| formula | space group | system | measured | functional | remark | result |
|---|---|---|---|---|---|---|
| tetragonal Au₅HCl₄ | #139 | under 1.5 GPa | - | B3LYP | - | calculated E_g 1.3 eV |
| trigonal ordered Ge₀.₇₅Sn₀.₂₅ | #156 | - | - | PBE+D3(BJ) | without LO-TO splitting | highest phonon wavenumber at q = 0 (without LO–TO splitting) 265 cm^-1 |
| orthorhombic SnTiBa₂O₆ | #38 | [100] axis strained uniaxially by +1.6% | - | DFT (PBEsol) | - | longest Sn bond length in the first coordination shell 2.119 Å; average Poisson strain -0.485 % |
| monoclinic Ga₂O₃ | - | - | band gap = 4.6 eV (beta, monoclinic, powder, 300 K, diffuse reflectance) | revPBE | - | calculated E_g 2.4 eV |
| orthorhombic NiPtCoFe | #47 | - | - | vdW-DF-cx | - | DOS near E_F (about ±0.2 eV) 0.735 states/eV per atom; avg. Fermi velocity v_F 3.646 10⁵ m/s; electron spin polarization in an energy window around E_F -38.07 %; largest atomic spin magnetic moment 2.838 Bohr magnetons |
| monoclinic Sn₂NiCu₅ | #6 | - | - | PET-OMat-S (machine-learned potential) | - | mean atomic volume 14 Å^3/atom |
| cubic ZnRbF₃ | - | +1% equibiaxial strain in (110) | - | GW (G0W0@LDA) | - | calculated minimum direct band gap 8.668 eV |
| β-V₂Mn₂O₇ | #12 | +2% equibiaxial strain in (100) | - | PBE+U | - | total magnetic moment per atom 0.9 μ_B/atom |